| Compound | Symmetry | Case | Theory | Remark | Result | expt. |
|---|---|---|---|---|---|---|
| tetragonal TaCu₃Al₂ | P4/mmm | - | SevenNet-0 (machine-learned potential) | doubtful: it relaxed to a cell whose proportions differ from the given one's by over 8% | atomic volume 14 Å³/atom | - |
| Ag2SnSTe2 | Cmc21 | - | GGA-PBEsol | - | B0 48 GPa | - |
| In6P2As3Sb | P-4m2 | - | PET-OMAD-S+D3(BJ) (machine-learned potential) | - | atomic volume 27 Å³/atom | - |
| orthorhombic Li₃NbSe₂Te₂ | Cmm2 | - | HSE | - | lattice constant a 8.812 Å; b-axis lattice constant 9.454 Å; unit-cell edge length c 6.464 Å; theoretical density 3.249 g cm⁻³; mean nearest-neighbour distance 2.526 Å | - |
| monoclinic barium acetylide | C2/c | - | r²SCAN | - | atomic volume 23 Å³/atom | - |
| orthorhombic MgSnAsP | I2₁2₁2₁ | - | PET-OMat-S (machine-learned potential) | - | formation energy per atom -0.3 eV/atom | - |
| monoclinic ZrNb₄ | C2/m | lattice fixed to that of TiNb₄ | r²SCAN | without LO-TO splitting | highest Γ-point phonon frequency 184 cm⁻¹ | - |
| SrNaN | I4mm | - | SCAN | - | atomic volume 17 Å³/atom | - |
| In3AlNSb3 | Cm | - | r²SCAN | - | formation energy per atom -0.1 eV/atom | - |
| WO2 | Fm-3m | - | PET-MAD-S 1.6 (machine-learned potential) | - | atomic volume 10 Å³/atom | WO2 (P21/c): volume = 11.09 Å³/atom (diffraction) |
| cubic HfIrSn | F4̄3m | - | GGA-PBEsol | - | mean density of states in a window of roughly ±0.2 eV centred on EF 1.318 states/eV per atom; average vF 2.618 10⁵ m/s; arithmetic mean of the Voigt and Reuss shear moduli 47.44 GPa; Young's modulus (Voigt–Reuss–Hill average) 129.4 GPa; elastic stiffness constant C11 232.3 GPa; elastic stiffness constant C12 122.0 GPa | - |
| MgZnO2 | P-4m2 | - | HSE | - | calculated energy band gap 3.6 eV | MgZnO2 (alloy, P63mc): band gap = 4.5 eV (film) |
| tetragonal Mg₂LaPt₂ | I4/mmm | - | GGA-PBEsol | - | ρ0λ within the basal plane 16.58 10⁻¹⁶ Ω m²; ρ0λ along c 11.57 10⁻¹⁶ Ω m²; VRH Poisson's ratio 0.388; longitudinal acoustic velocity (polycrystalline average) 3.629 km/s; polycrystalline transverse sound velocity 1.553 km/s; elastic-constant Debye temperature TD 190.4 K | - |
| trigonal MgZn₅Se₄Te₂ | P3m1 | - | r²SCAN | - | harmonic mean of the directional hole effective masses 0.317 m_0 | - |
| FeSi-type PdAl | - | +1% biaxial strain parallel to (001) | optB88-vdW | - | atomic volume 15 Å³/atom | - |
| tetragonal VGeP | P4/nmm | lattice fixed to that of TaGeP | r²SCAN | - | mean nearest-neighbour distance 2.531 Å; average nearest-neighbor distance at the 9-coordinate V site 2.690 Å | - |
| B2 AuMg | Pm3̄m | - | AM05 | - | mean density of states in a window of roughly ±0.2 eV centred on EF 0.284 states/eV per atom; average vF 13.37 10⁵ m/s | - |
| tetragonal Pb₂MgCrO₆ | I4/m | - | PBEsol+U | - | calculated energy band gap 0.0 eV | - |
| ZnAlSiN3 | P21 | - | HSEsol | - | B0 220 GPa | - |
| hexagonal Ti₂AgNiAl₂ | P6̄m2 | - | HSE | - | mean density of states in a window of roughly ±0.2 eV centred on EF 0.621 states/eV per atom | - |
| trigonal MgHg₂O₃ | P3m1 | - | GGA-PBEsol | without LO-TO splitting | highest Γ-point phonon frequency 576 cm⁻¹ | - |
| CaMgZn2In | I-4m2 | on the lattice of CaMgZn2Al | r²SCAN | without LO-TO splitting | highest Γ-point phonon frequency 262 cm⁻¹ | - |
| cubic magnesium germanide | - | - | WC | without LO-TO splitting | highest Γ-point phonon frequency 268 cm⁻¹ | - |
| AlGaP2O8 | C2 | - | PET-OMat-S (machine-learned potential) | - | minimum optical phonon frequency ω_min at the Γ point (imaginary modes negative) 53.28 cm⁻¹ | - |